crystal  space group  system  theory  remark  result  expt.
LiAg2  P2/m  -  DFT-PBEsol  -  bulk modulus B0 68 GPa  -
zinc-blende InAs  -  -  PBE0  -  calculated energy band gap 1.03 eV  band gap = 0.35 eV (bulk)
monoclinic SnPb4MgSe5S  No. 6  -  DFT-PBE  -  energy relative to the composition-weighted average of MgPb4SnS6 and MgPb4SnSe6 in their P2/m forms 2.260 meV/atom  -
GeGaSbTe4  -  two-dimensional structure  DFT-PBEsol  doubtful  E_vac − EF 4.85 eV  -
BN  P-6m2  sheet, 1 layer  PW91  doubtful: it includes the strain energy of another functional's geometry  formation energy per atom -1.29 eV atom⁻¹  -
Nowotny–Juza ZnLiP(110)  -  10.2 Å thick film  WC  -  γ_surf 0.78 J/m2  -
monoclinic AlSc3In2N6  No. 8  -  DFT-PBE  doubtful  conduction-band effective mass 0.52 m₀  -
hexagonal CdTe(10-10)  No. 186  4.0 Å thick film  DFT (LDA)  -  VBM depth below vacuum 5.52 eV  CdTe (F-43m): ionisation energy = 5.8 eV
trigonal ordered SnS0.5Se1.5  No. 156  neutral V_S center, cell size N_atoms = 24  HSE06@PBE  -  calculated largest gap near EF 0.860 eV; calculated energy separation between the highest filled and lowest empty states 0.860 eV  -
trigonal NbZr3Hf2N6  No. 156  W_Nb center, 1 out of 4  DFT (r2SCAN)  doubtful: it includes the strain energy of another functional's geometry  substitutional energy 2.56 eV  -
Si2CN4  Aea2  (100) surface, 11.1 Å film  PBE+D3  -  VBM depth below vacuum 6.75 eV  -
MnP-type NiSi  No. 62  -  DFT-PBEsol  -  cell parameter a 5.130 Å; unit-cell parameter b 3.330 Å; c 5.537 Å; D_calc 6.093 g/cm3; average nearest-neighbor distance 2.265 Å; shortest interatomic distance 2.265 Å  a = 5.186, b = 3.331, c = 5.625 Å (powder X-ray diffraction, on the paper's own axes), density = 5.86 g/cm³ (B31 (MnP type))
bcc In(111)  -  8.8 Å thick film  MACE-MPA-0 (machine-learned potential)  doubtful  γ_surf 0.34 J/m2  In (I4/mmm): mean surface energy = 0.63 J/m² (generally measured just below the melting point)
ZnSnS2  -  In_Sn center in a sheet, with 11.1% indium  DFT-PBE  -  calculated largest gap near EF 1.014 eV; calculated energy separation between the highest filled and lowest empty states 0.214 eV  -
tetragonal CeLaB4C4  No. 83  -  DFT-PBEsol  doubtful: it includes the strain energy of another functional's geometry  energy relative to the composition-weighted average of CeB2C2 and LaB2C2 in their P4/mbm forms 13.52 meV/atom  -
zinc-blende InP(110)  -  6.2 Å thick film  PBE+D3  -  VBM depth below vacuum 5.11 eV  ionisation energy = 5.85 eV ((110) face, photoemission)